Calculated properties

r²SCAN run on Zn₃BN₃ (space group P4/mmm, No. 123) finished: length of lattice vector a = 3.036 Å, c-axis lattice parameter = 7.905 Å, D_calc = 5.674 g cm⁻³, mean NN distance = 1.741 Å, mean bond length at the Zn site for 4-fold coordination = 2.165 Å
r²SCAN run on InAu₂Ni₂ (space group C2/c, No. 15), Sn_In defect, 1 in 6 finished: length of lattice vector a = 7.156 Å, b-axis length = 12.67 Å, c-axis lattice parameter = 4.382 Å, average distance from the dopant site to its 10 nearest neighbors = 2.707 Å, atomic volume change ΔΩ/Ω0 = 0.148 %
r²SCAN run on InVF₃ (space group Pm3̄m, No. 221), Ti_V defect, 1 in 6 finished: length of lattice vector a = 4.185 Å, average distance from the dopant site to its 6 nearest neighbors = 2.110 Å, atomic volume change ΔΩ/Ω0 = 0.696 %
r2SCAN+D3(BJ) run on ZrCl₂I₂ (space group P2/c, No. 13) finished: length of lattice vector a = 6.439 Å, b-axis length = 8.889 Å, c-axis lattice parameter = 6.231 Å
r²SCAN run on Ga₇As₆Sb (space group Cm, No. 8) finished: length of lattice vector a = 7.019 Å, b-axis length = 28.39 Å, c-axis lattice parameter = 4.054 Å
r²SCAN run on GaRhMg (space group P31m, No. 157), Cd_Mg defect, 1 in 9 finished: length of lattice vector a = 6.424 Å, c-axis lattice parameter = 4.065 Å, average distance from the dopant site to its 15 nearest neighbors = 3.073 Å, atomic volume change ΔΩ/Ω0 = 0.206 %
r²SCAN run on AlAg (space group Pm3̄m, No. 221) finished: length of lattice vector a = 3.201 Å, D_calc = 6.825 g cm⁻³, mean NN distance = 2.772 Å, mean bond length at the Ag site for 8-fold coordination = 2.772 Å
r²SCAN run on SnPbS₂ (space group R3̄m, No. 166), In_Sn defect, 1 in 7 finished: length of lattice vector a = 4.159 Å, c-axis lattice parameter = 20.37 Å, average distance from the dopant site to its 6 nearest neighbors = 2.852 Å, atomic volume change ΔΩ/Ω0 = -0.726 %
GGA-PBEsol run on Al₄PtGdGe₂ (space group C2/m, No. 12) finished: length of lattice vector a = 7.184 Å, b-axis length = 4.152 Å, c-axis lattice parameter = 10.63 Å, D_calc = 6.510 g cm⁻³, mean NN distance = 2.587 Å, mean bond length at the Pt site for 8-fold coordination = 2.520 Å
HSE run on HgPo (space group P3121) finished: length of lattice vector a = 4.797 Å, c-axis lattice parameter = 10.49 Å
r²SCAN run on AuNaO₂ (space group Cmcm, No. 63) finished: length of lattice vector a = 3.548 Å, b-axis length = 11.24 Å, c-axis lattice parameter = 5.885 Å
r²SCAN run on AlAg₂BSe₄ (space group I4̄, No. 82), Br_Se defect, 1 in 16 finished: length of lattice vector a = 5.891 Å, c-axis lattice parameter = 10.15 Å, d_avg (doped site to nearest atom) = 2.347 Å, atomic volume change ΔΩ/Ω0 = 0.632 %
GGA-PBEsol run on GaNbF₆ (space group R3̄, No. 148) finished: length of lattice vector a = 6.286 Å, c-axis lattice parameter = 15.61 Å
HSE run on scheelite-type BaWO4 (space group I41/a), Se substituting for O, 3.12% Se finished: length of lattice vector a = 5.698 Å, c-axis lattice parameter = 12.97 Å, d_avg (doped site to nearest atom) = 2.307 Å, atomic volume change ΔΩ/Ω0 = 3.341 %
r²SCAN run on Al₂PBi (space group I4̄2d, No. 122), C_P defect, 1 in 8 finished: length of lattice vector a = 5.882 Å, c-axis lattice parameter = 11.44 Å, average distance from the dopant site to its 4 nearest neighbors = 1.997 Å, atomic volume change ΔΩ/Ω0 = -3.328 %
r²SCAN run on Al₆ZrSc₂ (space group P6/mmm, No. 191), Hf_Zr defect, 1 in 6 finished: length of lattice vector a = 7.692 Å, c-axis lattice parameter = 3.174 Å, average distance from the dopant site to its 14 nearest neighbors = 3.025 Å, atomic volume change ΔΩ/Ω0 = -0.192 %
r²SCAN run on Ga₅CoY (space group P4/mmm, No. 123) finished: length of lattice vector a = 4.183 Å, c-axis lattice parameter = 6.760 Å [lab value: a = 4.213, c = 6.793 Å (HoCoGa5-type tetragonal, single crystal, 296 K, single-crystal X-ray diffraction)]
r²SCAN run on Cu₃P (space group P6₃cm, No. 185), As_P defect, 1 in 6 finished: length of lattice vector a = 6.943 Å, c-axis lattice parameter = 7.177 Å, average distance from the dopant site to its 8 nearest neighbors = 2.460 Å, atomic volume change ΔΩ/Ω0 = 1.588 %
r²SCAN run on TiMo2Al (space group F-43m) finished: length of lattice vector a = 6.283 Å, D_calc = 7.143 g cm⁻³, mean NN distance = 2.721 Å, closest atom–atom distance = 2.721 Å
r²SCAN run on PtCuAl (space group P-3m1) finished: length of lattice vector a = 4.253 Å, c-axis lattice parameter = 5.218 Å
r²SCAN run on NiTeO₂ (space group R3̄m, No. 166), C_O defect, 1 in 16 finished: length of lattice vector a = 3.132 Å, c-axis lattice parameter = 18.57 Å, average distance from the dopant site to its 4 nearest neighbors = 2.030 Å, atomic volume change ΔΩ/Ω0 = -0.441 %
GGA-PBEsol run on Ni₄Co₇Fe (space group Cm, No. 8), Cu_Ni defect (next to 3 Co, 2 Fe and 7 Ni), 1 in 12 finished: length of lattice vector a = 12.79 Å, b-axis length = 2.455 Å, c-axis lattice parameter = 8.022 Å, average distance from the dopant site to its 12 nearest neighbors = 2.475 Å, atomic volume change ΔΩ/Ω0 = 0.230 %
r²SCAN run on B2 TiRu (space group Pm-3m), Mo substituting for Ru, 1 in 16 finished: length of lattice vector a = 3.071 Å, average distance from the dopant site to its 8 nearest neighbors = 2.655 Å, atomic volume change ΔΩ/Ω0 = 0.420 %
r²SCAN run on TaP (space group I41md), Mn substituting for Ta, 10% Mn finished: length of lattice vector a = 3.317 Å, c-axis lattice parameter = 11.38 Å, average distance from the dopant site to its 6 nearest neighbors = 2.511 Å, atomic volume change ΔΩ/Ω0 = -0.579 %